Simulation summary

Calculations on magnesium germanium nitride in #166 with vdW-DF-C09 yield a mean electron effective mass of 0.38 m_e.
Calculations on corundum-type gallium(III) oxide (-2% uniaxial strain parallel to [0001]) with PBEsol yield a computed band gap of 2.72 eV. In the lab, unstrained Ga2O3 (α, corundum, R-3c) shows a band gap of 5.1 eV.
With PBE, we obtain for B<sub>6</sub>Sb in #166 an elastic constant C13 of 48.70 GPa, an elastic constant C33 of 302.3 GPa, an elastic constant C44 of 131.5 GPa, a Poisson's ratio (Hill average) of 0.169, a longitudinal speed of sound in a polycrystal of 8.949 km/s and a transverse speed of sound in a polycrystal of 5.649 km/s.
With PET-OMat-S (machine-learned potential), we obtain for Ga2Se2Te in R3m (remark: doubtful: it includes the strain energy of another functional's geometry) a formation energy of -0.30 eV/atom.
With PBE+U, we obtain for Sr<sub>2</sub>Nd<sub>2</sub>Mn<sub>3</sub>O<sub>10</sub> in #139 a lattice constant a of 3.883 Å and a lattice constant c of 28.21 Å.
Calculations on InGaPAs in #160 with PET-MAD-S 1.6 (machine-learned potential) yield a lowest optical phonon at the zone centre (negative if imaginary) of 60.20 cm⁻¹.
With r2SCAN, we obtain for CdCuO<sub>2</sub> in #156 a volume of 13.6 Å³/atom.
With PET-OMat-S (machine-learned potential), we obtain for AgGaSeTe in #24 a formation energy of -0.36 eV/atom.
Calculations on alpha-tin (at 4 GPa) with GFN1-xTB (tight binding) yield a volume of 32.4 Å³/atom. As measured, Sn (Fd-3m) at ambient pressure has a volume of 34.19 Å³/atom (diffraction).
With PBE, we obtain for Sr<sub>2</sub>TiBiO<sub>6</sub> in #123 (lattice fixed to that of Sr<sub>2</sub>TiTaO<sub>6</sub>) a mean distance to the nearest neighbour of 2.104 Å and a mean distance from the Bi site to its 6 nearest neighbours of 2.052 Å.
Calculations on HgZnTe<sub>2</sub> in #156 with MACE-MPA-0+D3(BJ) (machine-learned potential) yield a formation energy of -0.22 eV/atom.
Calculations on Sc3AlN4 in P-43m (+1.5% uniaxial strain along [110], other dimensions held) with PBEsol yield a mean electron effective mass of 0.47 m_e.